Simulation summary

Crystal	Symmetry	System	Theory	Remark	Result	lab value
RbKDy2S4	C2/m, no. 12	-	DFT-PBE	-	density 4.427 g/cm³; mean distance to the nearest neighbour 2.895 Å; lattice constant a 15.24 Å; lattice constant b 4.077 Å; lattice constant c 7.063 Å; β of the conventional cell 98.83 °	-
Ga2B3N3P2	Cm, no. 8	-	DFT-r2SCAN	-	density 4.435 g/cm³; mean distance to the nearest neighbour 1.725 Å; lattice constant a 9.870 Å; lattice constant b 3.102 Å; lattice constant c 7.556 Å; β of the conventional cell 116.8 °	-
AlInGa2O6	Cm, no. 8	-	DFT-PBE	-	density 5.346 g/cm³; mean distance to the nearest neighbour 1.882 Å; lattice constant a 11.55 Å; lattice constant b 3.166 Å; lattice constant c 6.767 Å; β of the conventional cell 108.8 °	-
WMo3S6Se2	Pm, no. 6	-	PBE+D3(BJ)	-	density 6.335 g/cm³; mean distance to the nearest neighbour 2.420 Å; lattice constant a 5.506 Å; lattice constant b 3.183 Å; lattice constant c 12.29 Å; β of the conventional cell 90.03 °	-
cubic AgMgF3	-	-	DFT-PBE	-	density 4.958 g/cm³; mean distance to the nearest neighbour 2.158 Å; lattice constant a 3.986 Å; mean distance from the Ag site to its 12 nearest neighbours 2.819 Å	a = 3.918 Å (powder)
CSi7	P3m1, no. 156	-	DFT-PBEsol	-	density 2.483 g/cm³; mean distance to the nearest neighbour 2.178 Å; lattice constant a 3.633 Å; lattice constant c 12.21 Å; mean distance from the C site to its 4 nearest neighbours 2.102 Å	-
TaWPt2Te8	P2/m, no. 10	-	DFT-PBEsol	-	density 9.546 g/cm³; mean distance to the nearest neighbour 2.701 Å; lattice constant a 5.794 Å; lattice constant b 7.598 Å; lattice constant c 7.019 Å; β of the conventional cell 91.66 °	-
WAg	Cmmm, no. 65	-	DFT-PBEsol	-	density 15.16 g/cm³; mean distance to the nearest neighbour 2.652 Å; lattice constant a 3.241 Å; lattice constant b 4.198 Å; lattice constant c 4.697 Å; mean distance from the W site to its 12 nearest neighbours 2.885 Å	-
BaPbSn2O6	I4mm	-	DFT-PBEsol	-	density 8.084 g/cm³; mean distance to the nearest neighbour 2.179 Å; lattice constant a 5.814 Å; lattice constant c 8.238 Å; mean distance from the Sn site to its 5 nearest neighbours 2.055 Å	-
Bi2RuAlO6	P4/mmm, no. 123	-	DFT-PBE	-	density 9.012 g/cm³; mean distance to the nearest neighbour 2.074 Å; lattice constant a 3.886 Å; lattice constant c 7.834 Å; mean distance from the Ru site to its 6 nearest neighbours 1.973 Å	-
InBNP	P-6m2	-	r2SCAN+D3(BJ)	-	density 4.077 g/cm³; mean distance to the nearest neighbour 1.967 Å; lattice constant a 3.407 Å; lattice constant c 6.912 Å; mean distance from the In site to its 3 nearest neighbours 1.967 Å	-
platinum (Pt)	-	-	DFT-PBEsol	-	density 21.56 g/cm³; mean distance to the nearest neighbour 2.770 Å; lattice constant a 3.917 Å; mean distance from the Pt site to its 12 nearest neighbours 2.770 Å	density 21450 kg/m³ (cubic, 293 K), a = 3.923 Å (cubic, 300 K)
YAl2N3	Immm, no. 71	-	DFT-PBE	-	density 4.741 g/cm³; mean distance to the nearest neighbour 2.080 Å; lattice constant a 3.044 Å; lattice constant b 4.619 Å; lattice constant c 9.211 Å; mean distance from the Al site to its 6 nearest neighbours 2.165 Å	-
NiRhAl3	P3m1, no. 156	-	DFT-PBEsol	-	density 5.585 g/cm³; mean distance to the nearest neighbour 2.473 Å; lattice constant a 4.073 Å; lattice constant c 5.019 Å; mean distance from the Rh site to its 11 nearest neighbours 2.596 Å	-
HfSn2SiO8	P3m1, no. 156	-	DFT-PBEsol	-	density 3.092 g/cm³; mean distance to the nearest neighbour 1.788 Å; lattice constant a 5.940 Å; lattice constant c 10.05 Å; mean distance from the Hf site to its 4 nearest neighbours 1.908 Å	-
Ta3SbSe16I2	F222, no. 22	-	DFT-PBEsol	-	density 6.046 g/cm³; mean distance to the nearest neighbour 2.538 Å; lattice constant a 13.23 Å; lattice constant b 13.28 Å; lattice constant c 13.64 Å; mean distance from the Sb site to its 8 nearest neighbours 2.906 Å	-
NaCl-type barium selenide	-	-	DFT-PBEsol	-	density 5.113 g/cm³; mean distance to the nearest neighbour 3.275 Å; lattice constant a 6.550 Å; mean distance from the Ba site to its 6 nearest neighbours 3.275 Å	density 4.937 g/cm³, a = 6.6 Å (cubic, 298 K)
RePtSb	F-43m, no. 216	-	DFT-PBEsol	-	density 14.35 g/cm³; mean distance to the nearest neighbour 2.664 Å; lattice constant a 6.153 Å; mean distance from the Re site to its 4 nearest neighbours 2.664 Å	-
GeSc2Te4	I-4m2, no. 119	-	DFT-PBEsol	-	density 5.708 g/cm³; mean distance to the nearest neighbour 2.884 Å; lattice constant a 5.826 Å; lattice constant c 11.54 Å; mean distance from the Sc site to its 6 nearest neighbours 2.902 Å	-
NaLiB2Br8	Amm2, no. 38	-	DFT-PBEsol	-	density 3.031 g/cm³; mean distance to the nearest neighbour 2.141 Å; lattice constant a 10.93 Å; lattice constant b 10.31 Å; lattice constant c 6.715 Å; mean distance from the Br site to its first shell of neighbours 2.025 Å	-
Lu3InN4	Cmmm	-	DFT-PBEsol	-	density 11.13 g/cm³; mean distance to the nearest neighbour 2.329 Å	-
TiSSe	P3m1, no. 156	-	PBE+D3(BJ)	-	density 4.480 g/cm³; mean distance to the nearest neighbour 2.477 Å; lattice constant a 3.415 Å; lattice constant c 11.66 Å; mean distance from the Ti site to its 6 nearest neighbours 2.478 Å	-
Hg5ZnP2BiAs	Amm2, no. 38	-	DFT-PBEsol	-	density 9.494 g/cm³; lattice constant a 7.254 Å; lattice constant b 8.148 Å; lattice constant c 8.370 Å; mean distance from the Hg site to its first shell of neighbours 2.739 Å	-
germanium difluoride (GeF2)	Pnma, no. 62	-	DFT-PBE	-	density 3.619 g/cm³; mean distance to the nearest neighbour 1.962 Å; lattice constant a 6.793 Å; lattice constant b 3.488 Å; lattice constant c 8.570 Å; mean distance from the Ge site to its 7 nearest neighbours 2.529 Å	GeF2 (orthorhombic, P212121): density 3.64 g/cm³ (298 K)
BiSc3N4	C2/m	-	DFT-PBEsol	-	density 6.627 g/cm³; mean distance to the nearest neighbour 2.223 Å; lattice constant a 10.88 Å; lattice constant b 3.252 Å; lattice constant c 5.755 Å; β of the conventional cell 100.4 °	-
calcite-type indium borate	R-3c, no. 167	-	DFT-PBE	-	density 5.294 g/cm³; mean distance to the nearest neighbour 1.550 Å; lattice constant a 4.896 Å; lattice constant c 15.74 Å; mean distance from the In site to its 6 nearest neighbours 2.201 Å	a = 4.823, c = 15.456 Å (calcite type)
fluorite-type PtGa2	Fm-3m	-	DFT-PBE	doubtful	density 10.23 g/cm³	-
6R-tantalum diselenide	R3m, no. 160	relaxed from R3m polymorph 2	PBE+D3(BJ)	-	density 8.958 g/cm³; mean distance to the nearest neighbour 2.593 Å; lattice constant a 3.433 Å; lattice constant c 36.92 Å; shortest distance from Ta to another atom 2.591 Å	a = 3.46, c = 37.9 Å (6R, phase reported at Ta excess x 0.03-0.25); TaSe2 (2H, P63/mmc): density 8.66 g/cm³
AuIn5Se8	F-43m, no. 216	-	DFT-r2SCAN	-	density 6.300 g/cm³; mean distance to the nearest neighbour 2.644 Å; lattice constant a 11.39 Å; mean distance from the Au site to its 4 nearest neighbours 2.584 Å	-
silver bismuth sulfide (AgBiS2)	P3m1, no. 156	-	rev-vdW-DF2	-	density 5.686 g/cm³; mean distance to the nearest neighbour 2.558 Å; lattice constant a 4.619 Å; lattice constant c 6.022 Å; mean distance from the Ag site to its 3 nearest neighbours 2.663 Å	AgBiS2 (matildite, P-3m1): density 6.9 g/cm³
TaSi4C5	P3m1, no. 156	-	DFT-PBEsol	-	density 5.290 g/cm³; mean distance to the nearest neighbour 1.912 Å; lattice constant a 3.125 Å; lattice constant c 13.11 Å; mean distance from the Ta site to its 4 nearest neighbours 2.063 Å	-
tetrairon nitride (Fe4N)	Pm-3m, no. 221	under uniaxial strain of +1% in the [001] direction	DFT-PBEsol	-	density 7.744 g/cm³; mean transverse strain -0.239 %	unstrained Fe4N (roaldite, γ', Pm-3m): density 7.21 g/cm³